Computed values

* schreibersite (Fe2NiP): DFT-r2SCAN average volume per atom 11.3 Å3/atom
* LiNdTi2O6 (Pmc21): DFT-r2SCAN average volume per atom 11.2 Å3/atom
* Ca2Fe2O7 (Fd-3m): r2SCAN+U average volume per atom 11.1 Å3/atom
* TaCl4F (I-4): r2SCAN+rVV10 average volume per atom 26.0 Å3/atom [experiment: volume 26.39 Å³/atom (diffraction)]
* Ni2PtZn2 (C2/m): DFT-r2SCAN average volume per atom 12.5 Å3/atom
* ordered SnTe0.75Se0.25 (P2/c): r2SCAN+rVV10 average volume per atom 30.4 Å3/atom
* BaNiPdO4 (Imma): r2SCAN+U average volume per atom 13.8 Å3/atom
* Sc8AgTe3 (Pm): DFT-r2SCAN average volume per atom 23.6 Å3/atom
* Rb2S3 (Cmc21): r2SCAN+rVV10 average volume per atom 29.5 Å3/atom [experiment: volume 30.28 Å³/atom (diffraction)]
* Na2(BF4)F (I41/amd): DFT-r2SCAN average volume per atom 13.2 Å3/atom
* Mg2PdCuGa4 (Amm2): DFT-r2SCAN average volume per atom 16.4 Å3/atom
* LuZrSb (I4/mmm): DFT-r2SCAN average volume per atom 24.4 Å3/atom
* Ca2ZnSn (Amm2): DFT-r2SCAN average volume per atom 28.6 Å3/atom
* TaV4Sb4 (I4/m): DFT-r2SCAN average volume per atom 19.9 Å3/atom
* CrFe2Ni2 (P-1): DFT-r2SCAN average volume per atom 11.6 Å3/atom
* In2SnGeP4 (Fmm2): DFT-r2SCAN average volume per atom 24.1 Å3/atom
* RuAgZn (P4/nmm): DFT-r2SCAN average volume per atom 14.8 Å3/atom
* Ba2La3Cu2CmO10 (Amm2): r2SCAN+U average volume per atom 15.0 Å3/atom
* KIn2Sn2Cl7 (Imm2): r2SCAN+rVV10 average volume per atom 32.4 Å3/atom
* AmSeS (P21/c): DFT-r2SCAN average volume per atom 22.6 Å3/atom
* LaY5Te6 (C2/m): r2SCAN+rVV10 average volume per atom 29.7 Å3/atom
* K2TiI2Br4 (C2/m): r2SCAN+rVV10 average volume per atom 33.2 Å3/atom
* YNiPdIn (F-43m): DFT-r2SCAN average volume per atom 18.1 Å3/atom
* Ti2PtAu (P4/mmm): DFT-r2SCAN average volume per atom 16.1 Å3/atom